compound, space group, method, volume per atom [Å³/atom], observed
Hf3ZrAl4N8, P-3m1, PET-OMat-S (machine-learned potential), 10.5, -
InP, Cmc21, DFT (PBE), 26.3, InP (F-43m): volume 25.41 Å³/atom (diffraction)
Fe2NiPt5, I4/mmm, PET-OMat-S (machine-learned potential), 14.3, -
AgB, P6_3/mmc, SevenNet-0 (machine-learned potential), 12.8, -
In2Ga2P3As, R3m, DFT (PBE), 24.4, -
MgZnScAl3O8, R3m, SevenNet-l3i5 (machine-learned potential), 10.4, -
fergusonite YNbO4, C2/c, r2SCAN+D3(BJ)-ATM, 12.2, volume 12.36 Å³/atom (diffraction)
PtNiGeSi, P21/m, MACE-MPA-0 (machine-learned potential), 14.6, -
Fe2PtNi, Pmmm, PET-OMat-S (machine-learned potential), 12.7, -
YScAlN3, P2/m, DFT (PBEsol), 11.3, -
LaTi2TaO8, I-4m2, PET-OMat-S (machine-learned potential), 13.4, -
CuAu-type PtNi, -, MEAM (force field), 13.0, -